Calculated properties

We ran hybrid DFT (HSE06) on TiRuCoGa (space group F-43m) (at 2 GPa) and found that its cell volume per atom is 12.8 Å³/atom. We ran r2SCAN+SOC on RbFeF<sub>6</sub> (space group R-3m) and found that its magnetic moment is 0.37 μB/atom. We ran DFT (LDA) on cubic AlN (space group F-43m) (+3.6% shear strain between [001] and [110]) (remark: without LO-TO splitting) and found that its ω<sub>max</sub>(Γ) is 677 cm^-1. In the lab, AlN (F-43m) shows a highest zone-centre phonon of 646 cm⁻¹ (film, infrared spectroscopic ellipsometry). When CaIr<sub>3</sub>B (space group Pm-3m) is calculated with HSEsol, the cell volume per atom is 14.1 Å³/atom. When SrMgS<sub>2</sub>O<sub>8</sub> (space group R-3) is calculated with DFT-PBEsol (remark: without LO-TO splitting), the ω<sub>max</sub>(Γ) is 1152 cm^-1. When Ru2SiP (space group P4/mmm) is calculated with DFT (r2SCAN) (remark: doubtful), the mean magnitude of the group velocity on the Fermi surface is 4.914 10⁵ m/s. When Pb<sub>5</sub>SnS<sub>4</sub>Se<sub>2</sub> (space group P-3m1) (+1.2% biaxial strain in the (11-20) plane) is calculated with DFT (r2SCAN) (remark: without LO-TO splitting), the ω<sub>max</sub>(Γ) is 225 cm^-1. We ran DFT (r2SCAN) on Sn<sub>2</sub>Pb<sub>3</sub>Se<sub>2</sub>Te<sub>3</sub> (space group R3m) and found that its formation energy from the elements is -0.47 eV per atom. We ran PET-OMat-S (machine-learned potential) on ordered Mg<sub>0.25</sub>Zn<sub>0.75</sub>Te (space group P3m1) and found that its cell volume per atom is 30.8 Å³/atom. We ran DFT-PBEsol on CaMg5As4 (space group P-3m1) and found that its Debye temperature (elastic) is 351.1 K. We ran mBEEF on SnHfO<sub>3</sub> (space group R3m) (-3% biaxial strain in the (0001) plane) and found that its strain energy is 26.16 meV atom⁻¹ and its mean in-plane normal stress in the tension-positive convention is -9.727 GPa. When RbIrTe<sub>2</sub> (space group P6<sub>3</sub>/mmc) is calculated with MACE-MPA-0+D3(BJ) (machine-learned potential), the compression modulus is 51 GPa. We ran DFT (LDA) on CrRh2Sn (space group I4/mmm) and found that its magnetic moment is 0.00 μB/atom. We ran SCAN0 on AgCaCoH<sub>6</sub> (space group F-43m) and found that its calculated min. direct gap is 5.878 eV. When Y<sub>2</sub>CoPtB (space group P4/mmm) is calculated with hybrid DFT (HSE06), the elastic stiffness constant C<sub>33</sub> is 299.1 GPa, the elastic stiffness constant C<sub>44</sub> is 12.71 GPa, the Poisson's ratio (Voigt–Reuss–Hill average) is 0.344, the polycrystalline P-wave velocity is 4.505 km s⁻¹, the transverse acoustic velocity v<sub>T</sub> in polycrystalline form is 2.195 km s⁻¹ and the Debye temperature (elastic) is 278.3 K. When TiSnS<sub>2</sub>Se<sub>2</sub> (space group Pm) (at 2 GPa) is calculated with rVV10, the electronic DOS in a window of about ±0.2 eV centered on the Fermi energy is 0.283 states/eV per atom. When W<sub>3</sub>Ru (space group Fm-3m) is calculated with r2SCAN+rVV10, the cell volume per atom is 15.4 Å³/atom. When Ga3Al2Sb5 (space group Imm2) is calculated with DFT (r2SCAN), the cell volume per atom is 29.1 Å³/atom. When Ca<sub>2</sub>CuSi (space group Amm2) is calculated with DFT (r2SCAN), the λ is 0.258 and the electron mean free path λ (300 K) is 8.486 nm. When Ru<sub>2</sub>NiAl<sub>3</sub> (space group P-3m1) (at 7.5 GPa) is calculated with PET-OMat-S (machine-learned potential), the softest optical mode frequency at q = 0 (negative if unstable) is 193.1 cm^-1. We ran DFT-PBEsol on Al3InO4 (space group Amm2) and found that its ε<sub>∞</sub> (isotropic average) is 4.615 and its long-wavelength index of refraction (isotropic average) is 2.148. We ran rMS-RPBEl on Hf4PtCo (space group P4/mmm) and found that its electronic DOS in a window of about ±0.2 eV centered on the Fermi energy is 0.671 states/eV per atom, its spin polarization ratio near the Fermi energy is -6.47 % and its maximum atom-resolved spin moment is 1.269 Bohr magnetons. When ordered ZnS<sub>0.25</sub>Se<sub>0.5</sub>Te<sub>0.25</sub> (space group P-4m2) is calculated with PET-OMat-S (machine-learned potential) (remark: without LO-TO splitting), the ω<sub>max</sub>(Γ) is 271 cm^-1. When Hf<sub>2</sub>WN (space group Immm) is calculated with hybrid DFT (HSE06), the calculated bandgap energy is 0.00 eV.